DFT results

formula & space group & case & method & remark & volume per atom [Å3/atom] & expt. \\
\hline
lithium cyanamide (Li$_2$CN$_2$) & #139 & - & optB88-vdW & - & 11.8 & volume 11.78 Å³/atom (diffraction) \\
MoW$_5$Ir$_4$Ni$_2$ & #8 & +2.4% biaxial strain in the (001) plane & DFT (r2SCAN) & - & 14.8 & - \\
BaSr$_2$Ti$_3$O$_9$ & #123 & +1% biaxial strain in the (100) plane & DFT (r2SCAN) & - & 12.4 & - \\
Cs$_2$SiS$_3$ & #12 & - & SG4 & - & 33.1 & - \\
AuGeSb & #216 & - & DFT (LDA) & - & 22.4 & - \\
germanium-III & - & -0.5% biaxial strain in the (001) plane & GFN1-xTB (tight binding) & - & 22.2 & unstrained Ge (P43212): volume 20.45 Å³/atom (diffraction) \\
SrCu$_2$O$_3$ & #59 & -1% uniaxial strain along [001] & PET-OMat-S (machine-learned potential) & - & 13.5 & - \\
MgHg$_7$S$_5$Se$_3$ & #156 & - & SevenNet-0 (machine-learned potential) & - & 28.0 & - \\
Sc2CrCo3 & R-3m & - & DFT (PBEsol) & - & 13.1 & - \\
Sn$_7$SSe$_4$Te$_2$ & #166 & - & DFT (PBEsol) & - & 27.2 & - \\
SnGa$_2$GeP$_4$ & #42 & - & DFT (r2SCAN) & - & 21.4 & - \\
Cs$_2$GeTe$_2$ & #72 & - & DFT (r2SCAN) & - & 47.2 & - \\
Ta3VIr2 & Fmm2 & - & DFT (r2SCAN) & - & 16.7 & - \\
C$_3$H$_5$AuClN & #11 & - & r²SCAN+D3(BJ) & - & 12.0 & - \\
InCrO$_2$ & #12 & -1.5% biaxial strain in the (010) plane & DFT (r2SCAN) & - & 12.4 & - \\
CrMo3 & Fm-3m & at 5 GPa & DFT (r2SCAN) & - & 14.4 & - \\
MgPt$_5$P & #123 & - & DFT (PBEsol) & - & 15.0 & - \\
cubic K$_3$ScF$_6$ & - & - & DFT (PBEsol) & - & 17.8 & - \\
Pd7Co & I4/mmm & - & DFT (PBEsol) & not the ground state & 14.1 & - \\
Au$_3$In & #139 & - & PET-MAD-S 1.6 (machine-learned potential) & - & 18.6 & Au3In (Pmmn): volume 17.98 Å³/atom (diffraction) \\
KBrF$_2$ & #166 & - & hybrid DFT (HSE06) & - & 24.5 & - \\
Hf$_3$ZrSe$_3$Te$_5$ & #156 & at 3 GPa & rev-vdW-DF2 & - & 25.8 & - \\
In3Ga2As5 & C2 & - & DFT (r2SCAN) & - & 26.0 & - \\
NaCl-type radium oxide & - & - & DFT (r2SCAN) & - & 23.5 & - \\
Pr$_2$Ti$_2$O$_5$S$_2$ & #139 & - & MACE-MPA-0 (machine-learned potential) & - & 16.2 & - \\
B3Sb2As & P3m1 & - & DFT (r2SCAN) & - & 16.7 & - \\
ilmenite CdTiO3 & R-3 & - & DFT (r2SCAN) & - & 11.9 & volume 11.85 Å³/atom (diffraction) \\
La$_4$CuPdSn$_8$ & #8 & - & MACE-MPA-0 (machine-learned potential) & - & 27.2 & - \\
Ge$_4$SPoTe$_2$ & #42 & +2.4% biaxial strain in the (001) plane & PET-MAD-S 1.6 (machine-learned potential) & - & 28.1 & - \\
mercury selenide (HgSe) & #160 & - & PET-MAD-S 1.6 (machine-learned potential) & - & 29.8 & HgSe (F-43m): volume 28.07 Å³/atom (diffraction) \\
HfRu$_3$C & #221 & -1.6% biaxial strain in the (110) plane & DFT (PBEsol) & - & 12.9 & - \\
SrGe2I6 & C2/m & +1% biaxial strain in the (001) plane & DFT (LDA) & - & 36.6 & - \\